Calculated properties

hexagonal V₃Se₄Te₂ (P6̄m2); HSE06+D3(BJ); calculated band-gap energy 0.00 eV
Sr2CuGaO3S (P4/nmm), +1.8% shear strain between [001] and [110]; PBEsol+D3; calculated band-gap energy 0.65 eV; vs measured: unstrained Sr2CuGaO3S (P4/nmm): band gap 2.43 eV (powder, diffuse reflectance)
C16H22Br6F2N2Sn (P-1); optB88-vdW (remark: doubtful: the cell isn't fully relaxed); calculated band-gap energy 1.68 eV; vs measured: optical gap 2.58 eV
cubic SrSnS₃ (Pm3̄m); LDA; calculated band-gap energy 0.00 eV
rhombohedral Y₄Zn₂Al (R3̄m), lattice fixed to that of Ca₄Zn₂Al; r²SCAN; calculated band-gap energy 0.00 eV
FeZn13 (C2/m), -1.2% biaxial strain in the (001) plane; GGA-PBEsol; calculated band-gap energy 0.00 eV
cubic Pb₃CdTe₄ (P4̄3m); MVS; calculated band-gap energy 0.90 eV
hexagonal SrZnSn (P6̄m2); r²SCAN+D3(BJ)-ATM; calculated band-gap energy 0.00 eV
orthorhombic copper germanium sulfide (Imm2), +3% (100) biaxial strain; HLE17; calculated band-gap energy 0.17 eV; vs measured: unstrained Cu2GeS3 (Cc): band gap 1.59 eV (exciton photoluminescence)
rhombohedral ZrTiV₃Ni (R3m); r²SCAN+rVV10; calculated band-gap energy 0.00 eV
La4IrRh3Au2 (Cm), +1.5% uniaxial strain along [100]; HISS+SOC; calculated band-gap energy 0.00 eV
hexagonal IrNi₅ (P6̄2m), +0.75% (0001) biaxial strain; HSE; calculated band-gap energy 0.00 eV